DFT results

1. tetragonal Mg8Hg16Cd7GeS32 in No. 121, (103)-oriented surface: r²SCAN surface energy 0.44 J/m2
2. cubic Mg4Al6O12Te in No. 217: r²SCAN formation energy -3.05 eV/atom
3. trigonal Na2Sn4O9 in No. 165: r²SCAN density 5.97 g/cm³, energy above competing phases 65 meV/atom, cohesive energy 4.54 eV/atom
4. Co25Ni4 in I-43m: r²SCAN density 9.01 g/cm³, energy above competing phases 72 meV/atom, cohesive energy 4.66 eV/atom, states at Fermi level 0.96 per eV per atom
5. monoclinic GaSi3C3N in No. 6, O in an interstitial position: r²SCAN (remark: with the framework broken) binding energy of one added O atom -0.38 eV
6. L12 Zr3Al: r²SCAN+rVV10 density 6.01 g/cm³, energy above competing phases -12 meV/atom, cohesive energy 5.73 eV/atom, states at Fermi level 0.67 per eV per atom [measured: density 5.971 g/cm³ (X-ray density)]
7. cubic NaRh4As12 in No. 204: r²SCAN+rVV10 shear modulus 77 GPa, Young's modulus 193 GPa
8. Ca3Zn3Te2O12 garnet: r²SCAN+rVV10 volume 12.3 Å³/atom [measured: volume 12.60 Å³/atom (diffraction)]